DFT results

## WC-type ZrTe, biaxially strained by +0.8% in the (101̄0) plane
DFT-LDA results
lowest optical phonon at the zone centre (negative if imaginary): 204.7 cm⁻¹

## RbMgBi intermetallic [No. 129]
GGA-PBEsol results
volume: 35.1 Å³ per atom

## Ba₂SrWO₆ (barium strontium tungsten oxide) [No. 225]
GGA-PBEsol results
lowest optical phonon at the zone centre (negative if imaginary): -150.3 cm⁻¹
mean electronic relative permittivity: 4.504
long-wavelength refractive index (mean over directions): 2.122
birefringence (extraordinary less ordinary index): 0.000

## C15 NbCo2 [Fd-3m], +2% uniaxial strain along [111]
HSE results
density of states within about 0.2 eV of the Fermi level: 0.907 states/eV per atom
energy relative to the unstrained cell: 3.754 meV/atom
uniaxial stress, positive in tension: 5.044 GPa

## MgLu₂CoO₆ (magnesium lutetium cobalt oxide) [No. 148]
r²SCAN results
lattice constant a: 5.372 Å
lattice constant c: 12.58 Å
density: 8.385 g/cm³
mean distance to the nearest neighbour: 1.941 Å

## ordered In₀.₂Ga₀.₈P₀.₆Sb₀.₄ [No. 160], biaxially strained by +1.5% in the (0001) plane
r²SCAN results
lowest optical phonon at the zone centre (negative if imaginary): 39.72 cm⁻¹

## SnF₂Cl₂ [No. 13], P = 4.5 GPa
optPBE-vdW results
volume: 18.4 Å³ per atom

## BaSe₃ (barium selenide) [No. 113]
mTASK results
computed band gap: 1.92 eV
measured: band gap 1.6 eV (powder, optical absorption edge)

## Li4CaBi2 [R-3m]
GGA-PBEsol results
elastic constant C13: 10.51 GPa
elastic constant C33: 58.08 GPa
elastic constant C44: 19.62 GPa
Poisson's ratio (Hill average): 0.174
longitudinal speed of sound in a polycrystal: 3.514 km/s
transverse speed of sound in a polycrystal: 2.209 km/s

## HfMoSe₄ (hafnium molybdenum selenide) [No. 12]
rVV10 results
net moment: 0.15 μB per atom

## Ni6SbAs [Cmmm]
GGA-PBEsol results
density of states within about 0.2 eV of the Fermi level: 0.847 states/eV per atom
shear modulus (Hill average): 42.45 GPa
Young's modulus (Hill average): 118.8 GPa
Poisson's ratio (Hill average): 0.400
longitudinal speed of sound in a polycrystal: 5.127 km/s
transverse speed of sound in a polycrystal: 2.095 km/s

## Cd₂HfSnO₆ (cadmium hafnium tin oxide) [No. 146]
GGA-PBEsol results
static permittivity: 21.2

## PtZnC₄N₄ [No. 132]
r2SCAN+D3(BJ) results
static permittivity: 3.4

## Pb4Te4SeS [P2/m]
r2SCAN+rVV10 results
mean distance from the Pb site to its 6 nearest neighbours: 3.081 Å

## ZnO (zinc oxide) [No. 186], biaxially strained by +0.5% in the (112̄0) plane
vdW-DF-cx results
computed smallest direct gap: 0.645 eV
measured: unstrained ZnO (hexagonal, P63mc): band gap 3.3 eV

## Zr₂CO [No. 99]
r²SCAN results
density: 6.947 g/cm³
mean distance to the nearest neighbour: 2.277 Å
lattice constant a: 3.284 Å
lattice constant c: 14.00 Å
mean distance from the O site to its 6 nearest neighbours: 2.349 Å

## SrCo₂As₂ (strontium cobalt arsenide) [No. 139]
r2SCAN+rVV10 results
energy of formation: -0.63 eV per atom

## HgGa₄P₄S [No. 160]
SCAN results
remark: doubtful: it includes the strain energy of another functional's geometry
energy of formation: -0.41 eV per atom

## B2 MnZn [Pm-3m], on the lattice of MnAl
r²SCAN results
mean distance to the nearest neighbour: 2.621 Å
mean distance from the Zn site to its 8 nearest neighbours: 2.621 Å

## KInS (potassium indium sulfide) [No. 11]
DFT-LDA results
remark: doubtful: it relaxed to a cell whose proportions differ from the given one's by over 8%
energy of formation: -0.82 eV per atom

## RuNi₂Cu intermetallic [No. 187], -1.5% uniaxial deformation along [11̄00]
HSE results
computed band gap: 0.00 eV

## ZrV₂S₄Se₂ [No. 164], biaxially strained by -0.75% in the (0001) plane
rVV10 results
strain normal to the (0001) plane: 0.548 %

## ordered Rb₀.₅Na₀.₅BeP [No. 99]
PET-MAD-S 1.6 (machine-learned potential) results
shear modulus (Hill average): 14.56 GPa
Young's modulus (Hill average): 37.27 GPa
elastic constant C11: 96.04 GPa
elastic constant C12: 9.41 GPa
elastic constant C13: 8.03 GPa
elastic constant C33: 36.64 GPa

## W₃Zn₂CdMg₆ intermetallic [No. 69]
GGA-PBEsol results
energy of formation: 0.55 eV per atom